Compound & Space group & Case & Functional & Result & measured \\
\hline
Al$_3$C$_5$Hf$_3$ & P6$_3$/mmc & helium interstitial & DFT-r2SCAN & M$_{tot}$(host cell + one He atom) − M$_{tot}$(host cell) 0.00 Bohr magnetons & - \\
tetragonal NaNbO$_3$ & P4/mbm & - & DFT-r2SCAN & G-modulus 112 GPa; elastic modulus 269 GPa & - \\
Cu$_3$Er$_2$RbSe$_5$ & Cmcm & - & r²SCAN+rVV10 & mean atomic volume 22.4 Å³/atom & volume = 22.87 Å³/atom (diffraction) \\
orthorhombic PSi & - & - & r²SCAN+rVV10 & ρ$_{calc}$ 2.37 g/cm3; energy relative to competing phases -42 meV per atom; cohesive energy 4.36 eV per atom & density = 2.4 g/cm³ (powder) \\